At the PBEsol level, VSn3O8 (Immm) shows a bulk modulus B_0 of 202 GPa.
According to PET-OMAD-S (machine-learned potential), TaAgCu4 (F-43m) has an average volume per atom of 13.0 A^3/atom.
At the TASK level, Sr2NiCuSb2 (P-6m2) ((0001) in-plane biaxial strain of +2.4%) shows a near-Fermi-level density of states (DOS, window half-width ≈ 0.2 eV) of 0.627 states/eV per atom.
At the r²SCAN level, MgZnGeS4 (I-4) (-1.2% uniaxial strain along [110]) shows a computed band-gap energy of 2.87 eV.
At the PBEsol level, LiNbO3-type ZnSnO3 (R3c) (+4.5% axial strain in the [1-100] direction) shows an elastic strain energy of 14.63 meV atom⁻¹ and a longitudinal stress in uniaxial tension (+) or compression (−) of 9.115 GPa.
At the r2SCAN+D3(BJ) level, WMo2S2Se4 (Cm) shows a lattice parameter a of 15.92 Å, a lattice constant b of 3.261 Å, a cell parameter along the c axis of 7.428 Å, a ρ of 7.093 g/cm^3, a mean nearest-neighbour (NN) spacing of 2.465 Å and a β (conventional cell) of 113.4 degrees.
According to PBEsol+SOC, Ni2CuAgC8N8 (Amm2) (remark: doubtful: the run may have ended in a false, metastable or unconverged electronic or spin state) has a maximum spin magnetic moment on a single atom of 0.490 μ_B.
At the r²SCAN level, Ge13C (I-4m2) (+1% biaxial strain in the (001) plane) (remark: without LO-TO splitting) shows a highest Γ-point phonon frequency of 456 cm^-1.
At the PBEsol level, SrLiCu2 (R-3m) shows a formation energy from the elements of 0.00 eV atom⁻¹.
At the LDA level, half-Heusler HfRhBi shows an average volume per atom of 20.6 A^3/atom.
At the r²SCAN level, Y2BiSbTe6 (Pm) shows an average volume per atom of 33.5 A^3/atom.
According to r²SCAN, fluorite-type SnO2 has an energy relative to the Pnma phase of 110.0 meV atom⁻¹.
According to MS0, TiNbNi2Zn2 (P-3m1) has a near-Fermi-level density of states (DOS, window half-width ≈ 0.2 eV) of 0.414 states/eV per atom.
According to PBEsol, ordered AlP0.75Sb0.25 (I-42m) has a formation energy from the elements of -0.43 eV atom⁻¹.
At the PBEsol level, TiPtPd2 (Cmcm) (in the TiPtNi2 lattice) shows an intrinsic resistivity at 300 K of 16.9 uOhm cm.
According to PBEsol, InNiSb (F-43m) (remark: without LO-TO splitting) has a highest Γ-point phonon frequency of 163 cm^-1.
According to PBEsol, Cu2NiSiO4 (P2/m) (-0.8% axial strain in the [001] direction) has a magnetic moment per atom of 0.25 μ_B/atom.
At the r²SCAN level, YHfPdCu (F-43m) shows a ρ of 9.445 g/cm^3, a mean nearest-neighbour (NN) spacing of 2.923 Å, a lattice parameter a of 6.750 Å and an average nearest-neighbor distance at the 8-coordinate Hf site of 2.923 Å.
According to PBEsol, chalcopyrite BeSiN2 has an average volume per atom of 8.3 A^3/atom. When BeSiN2 (Pna21) is measured, the volume is 8.36 Å³/atom (diffraction).
At the r²SCAN level, YZrIr2Al (I-4m2) (uniaxial ε_[001] = +2.4%, ε_⊥ = 0) (remark: without LO-TO splitting) shows a highest Γ-point phonon frequency of 331 cm^-1.
According to MACE-MPA-0 (machine-learned potential), CdIr2Sn2 (P-3m1) (remark: without LO-TO splitting) has a highest Γ-point phonon frequency of 176 cm^-1.
According to evGW0@r2SCAN, Al2Se5 (I4/m) (uniaxial ε_[100] = +2%, ε_⊥ = 0) has a computed minimum direct band gap of 2.884 eV.
At the PBEsol level, Rb2MnPbS4 (I-42m) (remark: not the ground state; doubtful: it relaxed to a cell whose proportions differ from the given one's by over 8%) shows a formation energy from the elements of -0.72 eV atom⁻¹.
According to PBEsol on HSE06 bands with spin–orbit coupling, WMoS4 (P-6m2) has a hole mobility perpendicular to the c axis at 300 K of 696.8 cm² V⁻¹ s⁻¹, a hole mobility along the c axis at 300 K of 407.3 cm² V⁻¹ s⁻¹, a hole mobility along the stress direction at 300 K of 696.8 cm² V⁻¹ s⁻¹ and a mean transverse hole mobility μ_h (⊥ loading axis, T = 300 K) of 552.1 cm² V⁻¹ s⁻¹.
According to PET-OMAD-S (machine-learned potential), MoSn2 (I4/mcm) has an average volume per atom of 20.3 A^3/atom.
At the rVV10 level, ordered In0.75Ga0.25Se0.5S0.5 (R3m) (biaxially strained by +2% in the (0001) plane, cell otherwise fixed) shows a lowest q = 0 optical phonon frequency ν_opt (minus sign if imaginary) of 18.65 cm^-1.
At the HSE06 level, Li2HgGeS2Te2 (C2) shows a computed band-gap energy of 1.83 eV.
According to PET-MAD-S 1.6 (machine-learned potential), ordered HgSe0.5Te0.5 (R3m) (remark: without LO-TO splitting) has a highest Γ-point phonon frequency of 170 cm^-1.
According to HISS, Pt4Mg3In5 (P-43m) has a near-Fermi-level density of states (DOS, window half-width ≈ 0.4 eV) of 0.377 states/eV per atom.
According to BLYP, AgGa3As2Te2 (P-4m2) has an average volume per atom of 29.4 A^3/atom.
At the HISS level, SnNbAsO6 (P312) (remark: without LO-TO splitting) shows a highest Γ-point phonon frequency of 812 cm^-1.
At the PET-MAD-S 1.6 (machine-learned potential) level, BaB2SiSe6 (P1) shows a formation energy from the elements of -0.78 eV atom⁻¹.